First-principles data

At the rev-vdW-DF2 level, Cd3MgSSe3 in R3m, No. 160 shows a calculated band gap of 0.77 eV.
According to r²SCAN, MoLuO4Cl in P-1, No. 2 (-1% (001) biaxial strain) has an energy relative to the unstrained cell of 1.674 meV/atom and a mean in-plane stress, positive in tension of -1.641 GPa.
According to GGA-PBEsol, CGe2Si7 in R3m (remark: without LO-TO splitting) has a highest zone-center phonon of 626 cm-1.
According to HSE, Sn3In3Ni2Sr2 in C2, No. 5 has a calculated band gap of 0.00 eV.
At the HSE level, Sn2Sr in P-3m1, No. 164 shows a density of states within about 0.2 eV of the Fermi level of 0.073 states/eV per atom.
According to r²SCAN, Na4Ca4AsP3 in P-43m has a formation energy of -1.01 eV/atom.
At the GGA-PBEsol level, CdBaOPo in P6_3mc, No. 186 shows an electron effective mass of 0.10 m_e.
According to LDA, Sc3PtZn3Si2 in P-62m has a volume of 15.9 Å³/atom.
According to CAM-B3LYP, CaF2 in Fm-3m, No. 225 (-0.75% [110] uniaxial strain) has a calculated band gap of 12.62 eV. As measured, unstrained CaF2 (Fm-3m) has a band gap of 12.0 eV.
At the r²SCAN+D3(BJ) level, BiScSb2Se2Te4 in Pm, No. 6 (+0.5% (010) biaxial strain) shows a lowest optical phonon at the zone centre (negative if imaginary) of 38.69 cm⁻¹.
At the GGA-PBEsol level, NiPdGeSi in Pmc2_1, No. 26 shows a volume of 13.8 Å³/atom.
According to HLE17, InB4P4Sb in I-4 has a hole mass (harmonic mean over directions) of 0.451 m_e.
According to PBEsol+DMFT, Heusler Co2FeGe in Fm-3m, No. 225 (+2.4% [110] uniaxial strain) has a largest lasting moment of a d shell in the paramagnet of 2.571 μB and a largest instantaneous moment of a d shell of 2.760 μB.
According to MACE-MPA-0 (machine-learned potential), VSc3O6 in R3, No. 146 has a shear modulus (Hill average) of 74.41 GPa, a Young's modulus (Hill average) of 194.9 GPa, a highest zone-centre vibration of the computed cell of 605.3 cm⁻¹, an energy of mixing from V2O3 and Sc2O3 in the R-3c structure of 3.538 meV/atom, a Poisson's ratio (Hill average) of 0.310 and a longitudinal speed of sound in a polycrystal of 8.195 km/s.
According to GGA-PBEsol, LaAu2ZnSi2 in P-3m1 has a density of states within about 0.2 eV of the Fermi level of 0.396 states/eV per atom, a Drude plasma energy (mean over directions) of 4.270 eV, a Drude plasma energy (in the basal plane) of 4.074 eV, a Drude plasma energy (along c) of 4.638 eV, a resistivity times mean free path, ρλ (mean over directions) of 16.90 10⁻¹⁶ Ω m² and a resistivity times mean free path, ρλ (in the basal plane) of 19.09 10⁻¹⁶ Ω m².
At the r²SCAN level, SnAu2S2Se in Cmc2_1, No. 36 (remark: doubtful: two programs disagree under PBEsol) shows a lattice constant a of 12.14 Å.
At the PET-MAD-S 1.6 (machine-learned potential) level, In3PdIrTi3 in P-6, No. 174 shows a bulk modulus of 120 GPa.
According to LDA, wurtzite MgSe has an energy relative to the zinc blende structure of -5.32 meV/atom.
According to r²SCAN, TaPt4 in I4/m has a density of 20.49 g/cm³, a mean distance to the nearest neighbour of 2.772 Å, a lattice constant a of 6.300 Å, a lattice constant c of 3.925 Å and a mean distance from the Ta site to its 12 nearest neighbours of 2.795 Å.
At the PBE0 level, Cu4Zn2Si2Se5S3 in P1 shows a calculated smallest direct gap of 2.789 eV.
At the vdW-DF2 level, TaGaO4 in Cmmm, No. 65 (+3% [010] uniaxial strain) shows a volume of 12.1 Å³/atom.
At the PET-OMAD-S (machine-learned potential) level, ordered Sr0.25Ca0.75S in P4/mmm, No. 123 shows a bulk modulus of 57 GPa.
At the GGA-PBEsol level, Al3InN3As in Pm, No. 6 (under 8 GPa) shows a lowest optical phonon at the zone centre (negative if imaginary) of 70.35 cm⁻¹.
According to SevenNet-l3i5 (machine-learned potential), Cd4SSe2Te in P4/mmm, No. 123 has a formation energy of -0.42 eV/atom.